Simulation summary

| Crystal | Space group | System | Functional | Volume [Å³/atom] | lab value |
|---|---|---|---|---|---|
| BaIn4Si3 | P4/mmm | +0.8% uniaxial strain along [100] | PBE | 26.4 | - |
| Ag6AsPO8 | P23 | at 8 GPa | PBEsol | 12.9 | - |
| ordered W₀.₅Mo₀.₅ | Cmmm | - | PBE | 16.0 | - |
| NbP | P6₃/mmc | - | rev-vdW-DF2 | 19.4 | - |
| ordered Hf₀.₆₂₅Zr₀.₃₇₅N | Cm | under uniaxial strain of -3% in the [010] direction | PET-OMAD-S (machine-learned potential) | 11.4 | - |
| Sn3GeSe8 | P2/m | +2% uniaxial strain along [100] | MACE-MPA-0+D3(BJ) (machine-learned potential) | 24.9 | - |
| ordered In₀.₅Al₀.₅N | P3m1 | under uniaxial strain of -1.5% in the [0001] direction | PET-OMat-S (machine-learned potential) | 13.2 | - |
| L12 Pt3Ni | Pm-3m | +1% biaxial strain in the (001) plane | PBE | 14.7 | - |
| Ge3C | P-4m2 | - | LDA | 16.0 | - |
| SnF₂ | P4₁2₁2 | under uniaxial strain of -1.6% in the [100] direction | PET-OMat-S (machine-learned potential) | 19.3 | unstrained SnF2 (P212121): volume 18.11 Å³/atom (diffraction) |
| Ta₃SbSe₁₀ | Pmm2 | - | PBEsol | 29.7 | - |
| Ca₂PbSnO₆ | P4/mmm | - | PBE | 14.4 | - |
| ordered Cd₀.₅Hg₀.₅S | P3m1 | ordering with P3m1 symmetry, 33% of pairs unlike | Stillinger-Weber (force field) | 25.0 | - |
| SrHfCu₂Sb₄ | P4mm | P = 6 GPa | PBE | 21.6 | - |
| WMoSe4 | P-6m2 | - | LDA | 19.6 | - |
| Fe₃Co₂ | I4/mmm | biaxial ε_∥ = +2.25%, (001) plane | PET-OMat-S (machine-learned potential) | 11.7 | - |